Simulation summary

- (010) monoclinic Al2GaIn2P5 surface (space group Cm), 4.0 Å film: DFT (r2SCAN) CBM depth below vacuum 3.6 eV
- ZrTiO4 (space group Pmn21), (100) surface, 3.9 Å film: DFT (PBE) CBM depth below vacuum 3.4 eV
- PtSSe, two-dimensional structure: optB88-vdW (remark: doubtful) CBM depth below vacuum 5.0 eV
- orthorhombic AlAuSe2 (space group Pmn2_1), two-dimensional structure, 1 layer: PBE+D3 (remark: doubtful) CBM depth below vacuum 4.5 eV
- (100) matlockite-type YOCl surface, 9.8 Å film: DFT (PBEsol) CBM depth below vacuum 1.8 eV
- (110) GaP surface, 11.5 Å film: DFT (r2SCAN) CBM depth below vacuum 4.2 eV [lab value: electron affinity 3.74 eV ((110) face, photoemission ionisation energy less the band gap)]
- (100) tetragonal AlGa2As3 surface (space group I-4m2), 6.1 Å film: LAK CBM depth below vacuum 4.7 eV
- r-BN, two-dimensional structure, 3 layers: r²SCAN+rVV10 (remark: doubtful) CBM depth below vacuum 1.1 eV [lab value: BN (cubic, F-43m): electron affinity -0.3 eV]
- (100) orthorhombic Al4GaAs5 surface (space group Imm2), 6.1 Å film: DFT (PBE) CBM depth below vacuum 4.9 eV
- (100) tetragonal TiSrO3 surface, 5.5 Å film: DFT (PBE) CBM depth below vacuum 2.3 eV [lab value: TiSrO3 (Pm-3m): electron affinity 3.9 eV]
- (11-20) trigonal In2NP surface (space group P3m1), 3.8 Å film: DFT (PBEsol) CBM depth below vacuum 3.8 eV
- FeGaCl6 (space group R3), sheet, 1 layer: rev-vdW-DF2 (remark: doubtful: the cells may be in different spin or electronic states, so their differences needn't come from the stated change) CBM depth below vacuum 6.9 eV
- (100) monoclinic GaIn3Te2Se2 surface (space group C2), 12.2 Å film: DFT (r2SCAN) CBM depth below vacuum 4.5 eV
- (110) chalcopyrite InLiTe2 surface, 9.2 Å film: rev-vdW-DF2 CBM depth below vacuum 4.2 eV
- (11-20) rhombohedral Sn2GeSi surface (space group R3m), 6.4 Å film, hydrogen-capped: PW91 CBM depth below vacuum 3.7 eV
- (0001) hexagonal HfC surface (space group P6_3/mmc), 11.6 Å film: DFT (r2SCAN) CBM depth below vacuum 3.5 eV
- rhombohedral Bi2Se3 (space group R-3m), sheet, 1 layer: DFT (r2SCAN) CBM depth below vacuum 4.9 eV
- hexagonal BiTeI (space group P6_3mc), two-dimensional structure, 1 layer: r²SCAN+D3(BJ) (remark: doubtful) CBM depth below vacuum 3.9 eV
- 4H-CdI2 (space group P6_3mc), two-dimensional structure, 1 layer: r²SCAN+rVV10 CBM depth below vacuum 3.8 eV
- (11-20) hexagonal SiC surface (space group P-6m2), 6.2 Å film: DFT (PBEsol) CBM depth below vacuum 4.4 eV [lab value: SiC (4H, P63mc): electron affinity 3.17 eV]
- rhombohedral BiSbI6 (space group R3), two-dimensional structure, 3 layers: HSE06@PBE CBM depth below vacuum 3.7 eV
- SnZnI6, two-dimensional structure: DFT (PBE) CBM depth below vacuum 5.2 eV
- rhombohedral Bi2Te3 (space group R-3m), two-dimensional structure, 1 layer: HSE06@PBE CBM depth below vacuum 4.1 eV [lab value: Bi2Te3 (R-3m): electron affinity 5.2 eV]
- monoclinic ScSb3Se2Te4 (space group Pm), two-dimensional structure, 2 layers: r²SCAN+rVV10 (remark: doubtful) CBM depth below vacuum 5.0 eV